DFT results

PBE+D3(BJ) run on 2H-WSe2 finished: elastic stiffness coefficient c13 = 13.05 GPa, elastic stiffness coefficient c33 = 67.34 GPa, elastic stiffness coefficient c44 = 23.36 GPa, Poisson's ratio (Voigt–Reuss–Hill average) = 0.191; vs measured: WSe2 (2H, P63/mmc): C33 = 52.1 GPa (few layers, 300 K, Raman spectroscopy with linear chain analysis), C44 = 18.6 GPa (few layers, 300 K, Raman spectroscopy with linear chain analysis)
DFT-PBE run on Ga2Al3As5 in I-4m2 (remark: doubtful) finished: average electronic part of the relative permittivity = 11.47, polarization-averaged long-wavelength refractive index = 3.387